When MgTa2O6 (P42/mnm) (at 4 GPa) is calculated with PBEsol, the harmonic mean of the directional hole effective masses is 1.910 m₀.

When In3AlO6 (R3) (-0.8% biaxial strain in the (0001) plane) is calculated with PBE, the strain component in the direction normal to (0001) is 0.698 %.

When TiSn$_{3}$O$_{8}$ (No. 71) (under uniaxial strain of -4.5% in the [100] direction) is calculated with PET-MAD-S 1.6 (machine-learned potential), the atomic volume is 11.5 A^3/atom.

We ran PBEsol on wurtzite AlAs (P63mc) and found that its atomic volume is 23.0 A^3/atom. Experimentally, AlAs (F-43m) has a volume of 22.67 Å³/atom (diffraction).

When HfTi$_{3}$ (No. 123) (shear strain of +4.5% between the [110] and [001] directions) is calculated with AM05, the near-Fermi-level density of states (DOS, window half-width ≈ 0.2 eV) is 1.684 states/eV per atom, the E$_{strain}$ is 6.856 meV/atom and the shearing stress (τ) is 2.688 GPa.

We ran rigid-ion Morse (force field) on CaAl$_{2}$ZrO$_{6}$ (No. 123) and found that its G$_{H}$ is 107.5 GPa, its VRH-averaged elastic modulus E is 276.3 GPa, its second-order elastic constant C$_{11}$ is 300.2 GPa, its second-order elastic constant C$_{12}$ is 192.8 GPa, its second-order elastic constant C$_{13}$ is 146.6 GPa and its second-order elastic constant C$_{33}$ is 358.1 GPa.

When W$_{3}$MoS$_{8}$ (No. 44) (under uniaxial strain of -3% in the [100] direction) is calculated with PBE+D3(BJ), the lattice parameter a is 3.058 Å, the b-axis length is 24.32 Å, the unit cell dimension c is 5.494 Å, the ρ is 7.349 g/cc, the mean NN distance is 2.390 Å and the shortest S–X distance (X in the first shell) is 2.385 Å.

When TiTaNbCo$_{9}$ (No. 99) ((110) biaxial strain, ε$_{∥}$ = +3%, ε$_{⊥}$ = 0) is calculated with PW91, the near-Fermi-level density of states (DOS, window half-width ≈ 0.4 eV) is 1.204 states/eV per atom.

We ran PBE+U on CsZnFeF$_{6}$ (No. 74) and found that its largest local spin magnetic moment μ$_{spin}$ is 4.420 Bohr magnetons.

We ran LAK on cubic CsPbBr$_{3}$ (No. 221) (shear strain of +0.75% between the [001] and [110] directions) and found that its harmonic mean of the directional hole effective masses is 0.220 m₀, its E$_{strain}$ is 0.032 meV/atom and its shearing stress (τ) is 0.030 GPa. In the lab, unstrained CsPbBr3 (Pnma) shows a hole mass of 0.24 m_e (single crystal, angle-resolved photoelectron spectroscopy).

We ran PBE on MnIrAl$_{2}$ (No. 123) (at the lattice parameters of MnNiAl$_{2}$) and found that its near-Fermi-level density of states (DOS, window half-width ≈ 0.2 eV) is 0.486 states/eV per atom, its mean carrier speed at the Fermi energy is 4.509 10⁵ m/s, its degree of spin polarisation around E$_{F}$ is -69.86 % and its largest local spin magnetic moment μ$_{spin}$ is 1.690 Bohr magnetons.

When ZrTi$_{3}$Si$_{4}$ (No. 6) is calculated with PBEsol, the near-Fermi-level density of states (DOS, window half-width ≈ 0.2 eV) is 0.311 states/eV per atom.

We ran PBEsol on AlMoN2 (P-3m1) and found that its lattice parameter a is 2.823 Å, its unit cell dimension c is 5.271 Å, its ρ is 6.889 g/cc, its mean NN distance is 2.054 Å, its shortest Mo–X distance (X in the first shell) is 2.190 Å and its maximum distance from Mo to its first-shell neighbors is 2.190 Å.

We ran PBEsol on ScAsO$_{4}$ (No. 82) (remark: doubtful) and found that its harmonic mean of the directional hole effective masses is 3.341 m₀.

We ran PBE on VN (No. 194) and found that its E$_{form}$ is -1.08 eV per atom. Experimentally, VN (Fm-3m) has a formation enthalpy of -52 kcal/mol, or -1.13 eV/atom (298 K).

We ran TPSS on TaVS$_{5}$ (No. 63) (P = 6 GPa) and found that its near-Fermi-level density of states (DOS, window half-width ≈ 0.4 eV) is 0.421 states/eV per atom.

We ran rev-vdW-DF2 on Cr$_{2}$PBr$_{2}$I (No. 25) and found that its lattice parameter a is 3.658 Å, its b-axis length is 5.363 Å, its unit cell dimension c is 7.466 Å, its ρ is 4.781 g/cc and its mean NN distance is 2.492 Å.

When TiSnS$_{4}$ (No. 82) (under uniaxial strain of -1.5% in the [001] direction) is calculated with LDA (remark: doubtful), the total (electronic + ionic) dielectric constant is 13.4.

We ran PBEsol on rhombohedral Ba$_{2}$BiTaO$_{6}$ ((0001)-plane biaxial strain: +0.8%) and found that its strain component in the direction normal to (0001) is -0.785 %.

When NaBaZrBiO$_{6}$ (No. 216) is calculated with SevenNet-l3i5 (machine-learned potential), the E$_{form}$ is -2.15 eV per atom.

We ran PBEsol0 on cubic BaF$_{2}$ (under uniaxial strain of -0.8% in the [111] direction) and found that its calculated bandgap energy is 9.29 eV. In experiments on unstrained BaF2 (Fm-3m), the band gap is 10.5 eV.

When ReMoS$_{2}$Se$_{2}$ (No. 6) is calculated with PET-MAD-S 1.6 (machine-learned potential) (remark: doubtful: it includes the strain energy of another functional's geometry), the E$_{form}$ is -0.57 eV per atom.

When a two-dimensional crystal of Cu$_{2}$Ga$_{2}$SSe$_{3}$ is calculated with PBE, the E$_{form}$ is -0.27 eV per atom.

We ran PBE0 on Co$_{2}$GeSi (No. 4) (under uniaxial strain of +1% in the [010] direction) (remark: doubtful: the step to a band edge, which was taken from another method's bands, may not hold here) and found that its calculated minimum direct band gap is 0.776 eV.